Calculated properties

Crystal & Symmetry & Case & Method & Remark & Result & lab value \\
\hline
Cd7Se3Te4 & P1 & Sb substituting for Te (site 2 of 4), 1 in 8 & DFT (PBEsol) & - & substitution energy E_sub 1.5 eV & - \\
InGa4P5 & R3m & (11-20) surface, 3.9 Å film & HSE06 hybrid DFT & - & IP 6.0 eV & - \\
CaYPS & R3m, No. 160 & - & HISS & - & reciprocal of the direction-averaged inverse hole effective mass 0.468 m0; Voigt–Reuss–Hill shear modulus 51.44 GPa; polycrystalline Young's modulus (Hill) 124.6 GPa; elastic stiffness coefficient c11 142.9 GPa; elastic stiffness coefficient c12 36.75 GPa; elastic stiffness coefficient c13 40.34 GPa & - \\
ordered GeSe0.5Te0.5(010) surface & Cm, No. 8 & 6.1 Å thick film & HSE06 hybrid DFT & - & IP 5.3 eV & - \\
Pb3SnSSe3 & Amm2, No. 38 & - & AM05 & - & computed HOMO-LUMO energy gap ΔE_HL 0.081 eV & - \\
K2O & P4_2/mnm, No. 136 & - & MACE-MPA-0 (machine-learned potential) & - & average volume per atom 27 Å3/atom & K2O (Fm-3m): volume 22.22 Å³/atom (diffraction) \\
PrTiGe & P4/nmm, No. 129 & - & TASK & - & DOS near E_F (about ±0.2 eV) 0.905 states/eV per atom; spin polarisation near the Fermi level 88.93 %; max. atomic spin moment m_s 2.275 μB & - \\
WIr2Al & - & (110) film, about 10 Å thick & HSE06 hybrid DFT & - & WF 4.8 eV & - \\
PtAg2Cu3(110) surface & Pmmm, No. 47 & 4.4 Å thick film & r2SCAN+SOC & doubtful & DOS near E_F (about ±0.2 eV) 0.313 states/eV per atom & - \\
Rb2SeBr4 & I4/mmm, No. 139 & Te_Br, 1 out of 16 & HSE06 hybrid DFT & - & a 7.889 Å; lattice parameter c 9.207 Å; average distance from the impurity site to its closest neighbour 2.458 Å; volume change per atom 2.445 % & - \\
La2Pd2Cu & Immm & (100) surface, 4.5 Å film & HISS+SOC & doubtful & DOS near E_F (about ±0.2 eV) 0.648 states/eV per atom & - \\
Mg4Pd3 & R-3, No. 148 & Va_Mg (q = 0) (next to 2 Mg and 6 Pd), 28-atom supercell & HISS & - & DOS near E_F (about ±0.4 eV) 0.323 states/eV per atom & - \\
Ag2Cu2Al3 & R3m, No. 160 & Ni_Cu (next to 6 Al and 6 Cu), 1 out of 8 & r2SCAN meta-GGA & - & DOS near E_F (about ±0.4 eV) 0.282 states/eV per atom & - \\
Sc6Sb3AsSe2 & C2/m & (010) surface, 11.8 Å film & HSE06 hybrid DFT & - & computed E_g 0.0 eV & - \\
Mg3AuN & Pm-3m, No. 221 & Au_Mg (q = 0), 40-atom supercell & SCAN & - & DOS near E_F (about ±0.4 eV) 0.303 states/eV per atom & - \\
TiCo2NiSi2 & Pmn21 & neutral Ni-on-Ti antisite, 24-atom cell & HSE06 hybrid DFT & - & DOS near E_F (about ±0.4 eV) 0.394 states/eV per atom & - \\